DFT results

* Ti3Nb2Al11 in P4mm: PET-MAD-S 1.6 (machine-learned potential) (remark: without LO-TO splitting) highest optical phonon frequency at Γ 362 1/cm
* ordered ZnS0.5Te0.5 in P-4m2, -0.75% biaxial strain in the (110) plane: Stillinger-Weber (force field) (remark: without LO-TO splitting) highest optical phonon frequency at Γ 426 1/cm
* WNb2 in Fmmm, on the lattice of WMo2: SevenNet-0 (machine-learned potential) (remark: without LO-TO splitting) highest optical phonon frequency at Γ 230 1/cm
* rock-salt CdS: AM05 (remark: without LO-TO splitting) highest optical phonon frequency at Γ 140 1/cm; vs experiment: CdS (F-43m): highest zone-centre phonon 246 cm⁻¹ (film, 4.1 nm, 100 K, in situ resonant Raman)
* ordered Ga0.75Al0.25As in P-4m2, +2% biaxial strain in the (001) plane, other dimensions held: GFN1-xTB (tight binding) (remark: without LO-TO splitting) highest optical phonon frequency at Γ 315 1/cm
* ordered In0.5Al0.5Sb in P3m1, -1% biaxial strain in the (0001) plane: PET-OMAD-S+D3(BJ) (machine-learned potential) (remark: without LO-TO splitting) highest optical phonon frequency at Γ 315 1/cm
* 3R-CuInO2, -1% biaxial strain in the (0001) plane: DFT (PBEsol) (remark: without LO-TO splitting) highest optical phonon frequency at Γ 659 1/cm; vs experiment: unstrained CuInO2 (3-layer polytype, R-3m): highest zone-centre phonon 678 cm⁻¹ (powder, Raman)
* NiRu in P4/mmm: DFT-LDA (remark: without LO-TO splitting) highest optical phonon frequency at Γ 249 1/cm